Calculated properties

## XA-type Fe₂CoSi
vdW-DF2 results
mean atomic volume: 12 Å3/atom

## Pb₃(B₃O₇)(NO₃) [Pnma]
r2SCANh results
mean atomic volume: 14 Å3/atom
measured: volume = 13.46 Å³/atom (293 K, diffraction)